When tetragonal MnPd2Pt5 (No. 139) is calculated with DFT-PBEsol, the electron-phonon mass enhancement parameter λ of minority-spin carriers is 0.26 and the electron–phonon transport coupling constant λtr for minority-spin carriers is 0.28. We ran DFT-r2SCAN on orthorhombic Ni2GeSi (No. 31) and found that its total e–ph coupling constant is 0.24, its relative contribution of the three lowest phonon branches to λ is 28 %, its Tc is 0.00 K, its superconducting critical temperature Tc (anisotropic calculation) is 0.00 K, its Sommerfeld constant γ including the electron-phonon factor (1 + λ) is 3.1 mJ/(K² mol of formula units) and its density of states at the Fermi level for both spins is 0.26 per eV per atom. Measurements on YB2C2 (P4/mbm) find an electron–phonon coupling constant of 0.4 (polycrystal, by McMillan's formula, McMillan formula with Tc = 1.0 K) and a superconducting temperature of 1 K (by heat capacity, on a textured polycrystal). When tetragonal YB2C2 (No. 127) is calculated with DFT-r2SCAN, the total e–ph coupling constant is 0.50, the relative contribution of the three lowest phonon branches to λ is 11 %, the Tc is 2.7 K, the superconducting critical temperature Tc (anisotropic calculation) is 2.8 K, the superconducting transition temperature from the McMillan formula is 3.2 K and the superconducting transition temperature from the Allen–Dynes formula is 3.3 K. When tetragonal Mg4IrCu (No. 97) is calculated with DFT-r2SCAN, the total e–ph coupling constant is 0.12, the relative contribution of the three lowest phonon branches to λ is 39 %, the Tc is 0.00 K, the superconducting critical temperature Tc (anisotropic calculation) is 0.00 K, the Sommerfeld constant γ including the electron-phonon factor (1 + λ) is 2.8 mJ/(K² mol of formula units) and the density of states at the Fermi level for both spins is 0.18 per eV per atom. When tetragonal CaAu4Cd2 (No. 139) is calculated with DFT-r2SCAN, the total e–ph coupling constant is 0.35, the relative contribution of the three lowest phonon branches to λ is 30 %, the Tc is 0.00 K, the superconducting critical temperature Tc (anisotropic calculation) is 0.00 K, the Sommerfeld constant γ including the electron-phonon factor (1 + λ) is 6.5 mJ/(K² mol of formula units) and the density of states at the Fermi level for both spins is 0.29 per eV per atom. We ran PBEsol + SOC on CsCl-type MgAu and found that its total e–ph coupling constant is 0.43, its relative contribution of the three lowest phonon branches to λ is 87 %, its Tc is 0.21 K, its superconducting critical temperature Tc (anisotropic calculation) is 0.35 K, its superconducting transition temperature from the McMillan formula is 0.24 K and its superconducting transition temperature from the Allen–Dynes formula is 0.25 K. When HoZn (Pm-3m) is calculated with DFT-r2SCAN, the total e–ph coupling constant is 0.64, the relative contribution of the three lowest phonon branches to λ is 49 %, the superconducting critical temperature Tc in the absence of 4f moments is 2.4 K, the Tc (anisotropic gap, no 4f moments) is 2.9 K, the Tc (McMillan, no 4f moments) is 2.6 K and the Allen-Dynes superconducting critical temperature in the absence of 4f moments is 2.7 K. In the lab, Pt (Fm-3m) shows an electron–phonon coupling constant of 0.6 (empirical, from tunnelling, Tc and specific heat) and a superconducting temperature of 0.0019 K (only powdered Pt superconducts). We ran DFT-r2SCAN on cubic Pt (No. 225) and found that its total e–ph coupling constant is 0.61, its Tc is 1.7 K, its superconducting critical temperature Tc (anisotropic calculation) is 2.1 K, its superconducting transition temperature from the McMillan formula is 1.9 K, its superconducting transition temperature from the Allen–Dynes formula is 1.9 K and its superconducting gap Δ is 0.26 meV. We ran DFT-r2SCAN on D022 TaAl3 (No. 139) and found that its total e–ph coupling constant is 0.13, its relative contribution of the three lowest phonon branches to λ is 17 %, its Tc is 0.00 K, its superconducting critical temperature Tc (anisotropic calculation) is 0.00 K, its Sommerfeld constant γ including the electron-phonon factor (1 + λ) is 2.4 mJ/(K² mol of formula units) and its density of states at the Fermi level for both spins is 0.23 per eV per atom. We ran DFT-r2SCAN on monoclinic La3Rh2In3 (No. 12) and found that its total e–ph coupling constant is 0.46, its relative contribution of the three lowest phonon branches to λ is 24 %, its Tc is 0.46 K, its superconducting critical temperature Tc (anisotropic calculation) is 0.48 K, its superconducting transition temperature from the McMillan formula is 0.53 K and its superconducting transition temperature from the Allen–Dynes formula is 0.54 K. We ran DFT-r2SCAN on cubic Ni3CdN (No. 221) and found that its total e–ph coupling constant is 0.76, its relative contribution of the three lowest phonon branches to λ is 51 %, its Tc is 5.4 K, its superconducting critical temperature Tc (anisotropic calculation) is 6.9 K, its superconducting transition temperature from the McMillan formula is 5.9 K and its superconducting transition temperature from the Allen–Dynes formula is 6.2 K. When orthorhombic ScTeS (No. 63) is calculated with DFT-r2SCAN, the total e–ph coupling constant is 0.32, the relative contribution of the three lowest phonon branches to λ is 22 %, the Tc is 0.00 K, the superconducting critical temperature Tc (anisotropic calculation) is 0.00 K, the Sommerfeld constant γ including the electron-phonon factor (1 + λ) is 2.4 mJ/(K² mol of formula units) and the density of states at the Fermi level for both spins is 0.25 per eV per atom.